{"formula": "In3Pt2RhLa3", "sg": "No. 157", "xc": "HISS", "density of states within about 0.4 eV of the Fermi level [states/eV per atom]": 0.573}
{"formula": "Ga2YLaO6", "sg": "No. 155", "xc": "SCAN+rVV10", "calculated band gap [eV]": 4.55}
{"formula": "AuPd", "sg": "No. 12", "case": "neutral Au vacancy (V_Au), 36-atom cell, Pd-rich", "xc": "PBEsol", "defect formation energy [eV]": 1.33}
{"formula": "ordered SrZn0.25Hg0.75O2", "sg": "No. 166", "xc": "LDA", "remark": "doubtful: it includes the strain energy of another functional's geometry", "energy of mixing from SrZnO2 and SrHgO2 in the R-3m structure [meV/atom]": 5.447}
{"formula": "(10-11)-oriented GaGeSb surface", "sg": "No. 166", "case": "14.5 Å film", "xc": "HSE06", "calculated band gap [eV]": 0.00}
{"formula": "IrScLiSb", "sg": "No. 216", "xc": "PET-OMAD-S (machine-learned potential)", "lowest optical phonon at the zone centre (negative if imaginary) [cm⁻¹]": 134.2}
{"formula": "Y2Pd5Ag", "sg": "I4/mmm", "case": "neutral Y-on-Ag antisite, 32-atom cell, from the pure elements", "xc": "PBEsol", "defect formation energy [eV]": 1.21}
{"formula": "Ni4Co", "sg": "No. 12", "xc": "MEAM (force field)", "lowest optical phonon at the zone centre (negative if imaginary) [cm⁻¹]": 176.6}
{"formula": "(010)-oriented OI-hafnium dioxide surface", "case": "10.0 Å film", "xc": "PBEsol", "calculated smallest direct gap [eV]": 3.898, "observed": "bulk HfO2 (monoclinic, P21/c): smallest direct gap = 5.61 eV (powder, 300 K, diffuse reflectance)"}
{"formula": "Hg5CdTe6", "sg": "No. 157", "xc": "HSEsol", "calculated band gap [eV]": 0.25}
{"formula": "Ni2B", "sg": "Pnma", "case": "(001) surface, 9.3 Å film", "xc": "r2SCAN", "mean distance to the nearest neighbour [Å]": 2.024, "distance between the film's outermost nuclei [Å]": 8.091, "shortest distance between two atoms [Å]": 1.988}
{"formula": "Sn3Hg2CdAg6S6Se6", "sg": "No. 1", "xc": "HSE06", "energy of formation [eV per atom]": -0.34}
{"formula": "Hf2VN2", "sg": "C2/m", "xc": "SevenNet-0 (machine-learned potential)", "shear modulus (Hill average) [GPa]": 65.16, "Young's modulus (Hill average) [GPa]": 175.7, "highest zone-centre vibration of the computed cell [cm⁻¹]": 575.2, "Poisson's ratio (Hill average)": 0.348, "longitudinal speed of sound in a polycrystal [km/s]": 4.958, "transverse speed of sound in a polycrystal [km/s]": 2.393}
{"formula": "copper aluminium diselenide", "sg": "No. 84", "case": "substitutional Cd impurity at the Cu site (Cd_Cu), 1 in 8", "xc": "MACE-MPA-0 (machine-learned potential)", "substitution energy [eV]": -0.09}
{"formula": "Cr3Nb2Ta2", "sg": "No. 156", "xc": "PET-OMat-S (machine-learned potential)", "energy of formation [eV per atom]": -0.01}
{"formula": "Mg2SeI2", "sg": "No. 166", "case": "two-dimensional crystal, 3 layers", "xc": "HSE06+D3", "electron affinity [eV]": 3.24}
{"formula": "(110)-oriented PdPtFe3Mn surface", "sg": "No. 25", "case": "4.3 Å film", "xc": "r2SCAN", "density of states within about 0.2 eV of the Fermi level [states/eV per atom]": 0.767, "spin polarisation near the Fermi level [%]": -60.39, "largest spin moment on one atom [μB]": 4.103}
{"formula": "MnSn2", "sg": "I4/mcm", "xc": "PBEsol", "net moment [μB per atom]": 0.67}
{"formula": "Ir2Co5Ni3", "sg": "Cm", "case": "neutral Ni vacancy (site 2 of 3), 30-atom cell", "xc": "r2SCAN", "density of states within about 0.4 eV of the Fermi level [states/eV per atom]": 0.947, "spin polarisation near the Fermi level [%]": -48.13, "net spin moment of the cell [μB]": 37.75, "largest spin moment on one atom [μB]": 2.060}
{"formula": "(10-10)-oriented AgMgCl3 surface", "sg": "No. 162", "case": "17.0 Å film", "xc": "PBEsol", "surface energy [J/m²]": 0.26}
{"formula": "lanthanum(III) sulfide", "sg": "No. 12", "case": "neutral S vacancy (V_S) (site 2 of 2), 30-atom cell", "xc": "HSE06", "remark": "doubtful", "net spin moment of the cell [μB]": 1.993}
{"formula": "CdBeSe2", "sg": "No. 122", "xc": "HSE12s", "calculated widest gap near the Fermi level [eV]": 2.870, "calculated gap between filled and empty levels [eV]": 2.870}
{"formula": "Co6Ti2B", "sg": "No. 225", "xc": "r2SCAN", "remark": "doubtful", "lattice constant a [Å]": 7.291, "density [g/cm³]": 7.886, "mean distance to the nearest neighbour [Å]": 2.058, "shortest distance between two atoms [Å]": 1.909}
{"formula": "AlB2-type tantalum diboride", "xc": "MACE-MPA-0 (machine-learned potential)", "shear modulus (Hill average) [GPa]": 221.8, "Young's modulus (Hill average) [GPa]": 508.9, "elastic constant C11 [GPa]": 566.0, "elastic constant C12 [GPa]": 61.86, "elastic constant C13 [GPa]": 154.5, "elastic constant C33 [GPa]": 324.4, "observed": "shear modulus = 228 GPa (powder), Young's modulus = 551 GPa"}
{"formula": "IrRhZnAl", "sg": "F-43m", "case": "Pt substituting for Rh, 1 in 8", "xc": "optPBE-vdW", "remark": "doubtful", "substitution energy [eV]": -0.19}
{"formula": "GeSbTe3", "sg": "R3m", "case": "sheet, 3 layers", "xc": "r²SCAN+rVV10", "mean distance to the nearest neighbour [Å]": 2.920, "height between the outermost atoms [Å]": 28.25, "mean spacing of the layers [Å]": 10.48}
{"formula": "BiCdS2Cl", "sg": "No. 12", "xc": "PBEsol", "bulk modulus [GPa]": 45}
{"formula": "Ta3Si5C8", "sg": "No. 156", "xc": "LDA", "density of states within about 0.4 eV of the Fermi level [states/eV per atom]": 0.314}
{"formula": "ordered Mg0.5Zn0.5S", "sg": "No. 31", "xc": "HSE03", "calculated smallest direct gap [eV]": 3.638}
{"formula": "Na2ZnSn2S6", "sg": "Fdd2", "case": "Hg substituting for Na, 1 in 8", "xc": "HSE06", "lattice constant a [Å]": 13.02, "lattice constant b [Å]": 23.99, "lattice constant c [Å]": 7.405, "mean distance from the doped site to its 4 nearest neighbours [Å]": 2.963, "change in volume per atom [%]": 0.461}
{"formula": "In2AlGa5B2P10", "sg": "Cm", "xc": "PET-OMat-S (machine-learned potential)", "volume [Å³ per atom]": 20.0}
{"formula": "Zn5Co2La", "sg": "No. 71", "case": "neutral Zn self-interstitial (Zn_i), 32-atom cell", "xc": "LDA", "density of states within about 0.4 eV of the Fermi level [states/eV per atom]": 0.664}